PBE0+SOC gives Ga2Al5P4Sb3 in R3m, no. 160 a theoretical electronic band gap of 0.98 eV.

DFT-PBEsol predicts that SrCa2Zn3 in P4/mmm, no. 123 has a volume per atom of 25.0 Å3/atom.

HISS predicts that CaCu2Zn2B in P4/mmm, no. 123 has a bulk modulus B_0 of 87 GPa.

DFT-HSE06 gives Cd2STe in Pmn2_1, no. 31 (at 1 GPa) a min. optical phonon freq. at Γ (imag. as negative) of 33.78 cm⁻¹.

SevenNet-l3i5 (machine-learned potential) predicts that Fe2PtPd in P4/mmm, no. 123 (+2.4% biaxial strain in the (001) plane) (remark: without LO-TO splitting) has a maximum zone-center phonon frequency (no LO-TO splitting) of 201 cm⁻¹.

vdW-DF gives Cs2Ca2AsBi in P4mm, no. 99 a theoretical lowest direct band-gap energy E_dir of 1.139 eV.

DFT-PBEsol predicts that ZrTiGe2Si2 in C2/m, no. 12 has a bulk modulus B_0 of 127 GPa.

MGGAC gives anatase TiO2 in I41/amd a theoretical lowest direct band-gap energy E_dir of 3.160 eV. As measured, it has a smallest direct gap of 3.98 eV (anatase, experiment quoted from earlier work).

DFT-r2SCAN predicts that SrCuRuGe2 in I-4m2 has a volume per atom of 19.0 Å3/atom.

DFT-r2SCAN gives MgSiO3 in Ibam, no. 72 a hole conductivity effective mass (directional harmonic mean) of 2.144 m₀ and a highest Gamma-point phonon wavenumber of the calculated cell of 1122 cm⁻¹.

mTASK gives SrCdO2 in R-3m, no. 166 (remark: doubtful) a hole conductivity effective mass (directional harmonic mean) of 1.034 m₀.

MACE-MPA-0 (machine-learned potential) predicts that Pb4SSeTe2 in R3m, no. 160 has an elastic modulus C11 of 36.66 GPa, an elastic modulus C12 of 39.37 GPa, an elastic modulus C13 of 4.81 GPa, an elastic modulus C33 of 15.91 GPa and an elastic modulus C44 of 6.01 GPa.

evGW0@r²SCAN predicts that LiIrS2 in P-3m1, no. 164 has a theoretical electronic band gap of 1.99 eV.

DFT-PBEsol gives TiNbZn2 in P4/mmm, no. 123 an elastic modulus C13 of 116.1 GPa, an elastic modulus C33 of 199.1 GPa, an elastic modulus C44 of 121.2 GPa, a Voigt-Reuss-Hill Poisson ratio ν_VRH of 0.308, a v_L (polycrystal) of 5.502 km s⁻¹ and an isotropic aggregate V_S of 2.896 km s⁻¹.

rVV10 gives NbMo2Se2Te4 in P3m1 (at 3 GPa) (remark: without LO-TO splitting) a maximum zone-center phonon frequency (no LO-TO splitting) of 284 cm⁻¹.

DFT-HSE06 predicts that Mg3ZnCd in Imm2 has an electronic DOS in a window of about ±0.2 eV centered on the Fermi energy of 0.266 states/eV per atom.

DFT-HSE06 gives TiZnBi in I4/mmm, no. 139 (+1.8% shear strain between [110] and [001]) an electronic DOS in a window of about ±0.2 eV centered on the Fermi energy of 0.414 states/eV per atom, a total energy per atom referenced to zero strain of 0.924 meV/atom and a σ_shear of 0.809 GPa.

DFT-HSE06 predicts that In3GaS6 in R3 has an enthalpy of formation of -0.63 eV per atom.

DFT-PBEsol gives CsLu2F7 in Cmmm, no. 65 an enthalpy of formation of -3.84 eV per atom.

DFT-r2SCAN gives ZrTiAu in Imma, no. 74 (remark: doubtful) a ρ(300 K) of 112.4 μΩ·cm.

PET-OMat-S (machine-learned potential) gives Mg3Cd2ZnTe6 in P-4m2 an enthalpy of formation of -0.67 eV per atom.

DD-RSH-CAM predicts that B-type Y2O3 (+0.75% uniaxial strain along [100]) has a theoretical lowest direct band-gap energy E_dir of 7.302 eV. Experiment gives unstrained Y2O3 (cubic, Ia-3) a band gap of 5.6 eV.

DFT-r2SCAN predicts that Ca2HfSe4 in I4/mmm (remark: without LO-TO splitting) has a maximum zone-center phonon frequency (no LO-TO splitting) of 258 cm⁻¹.

r²SCAN+D3(BJ)-ATM gives Y2In2Se3S3 in Cm a hole conductivity effective mass (directional harmonic mean) of 0.649 m₀ and an E_mix (ref. YInSe3 and YInS3, both P3m1) of 3.921 meV/atom.

DFT-r2SCAN gives Zr2CrN in R-3m, no. 166 a volume per atom of 16.8 Å3/atom.

DFT-HSE06 gives TaVGe in P4/nmm (remark: doubtful: it includes the strain energy of another functional's geometry) an enthalpy of formation of -0.53 eV per atom.

DFT-PBEsol predicts that SrLaRh2N2 in P-4m2, no. 115 has an electronic DOS in a window of about ±0.2 eV centered on the Fermi energy of 0.349 states/eV per atom, an arithmetic mean of the Voigt and Reuss shear moduli of 49.72 GPa, a VRH-averaged elastic modulus E of 131.2 GPa, an elastic modulus C11 of 327.1 GPa, an elastic modulus C12 of 70.69 GPa and an elastic modulus C13 of 61.56 GPa.

DFT-HSE06 gives α-VIr (-1.2% uniaxial strain along [010]) a volume per atom of 13.4 Å3/atom. Experimentally, unstrained VIr (Cmmm) has a volume of 13.67 Å³/atom (diffraction).

DFT-HSE06 predicts that Ba2Co3S5 in Cmmm, no. 65 (remark: not the ground state) has an enthalpy of formation of -1.18 eV per atom.

DFT-r2SCAN gives Ba3SiO in Imma, no. 74 (at 4.5 GPa) (remark: without LO-TO splitting) a maximum zone-center phonon frequency (no LO-TO splitting) of 354 cm⁻¹.

DFT-PBEsol gives Ti6Mn4CoPd in I4/mmm, no. 139 an elastic modulus C33 of 338.4 GPa, an elastic modulus C44 of 38.00 GPa, a Voigt-Reuss-Hill Poisson ratio ν_VRH of 0.354, a v_L (polycrystal) of 6.262 km s⁻¹, an isotropic aggregate V_S of 2.974 km s⁻¹ and an elastic-constant Debye temperature T_D of 422.8 K.

DFT (LDA) predicts that AsSb3Se4Te2 in R3m, no. 160 (remark: doubtful: the gap is so narrow that the bands may be inverted) has a hole conductivity effective mass (directional harmonic mean) of 0.272 m₀.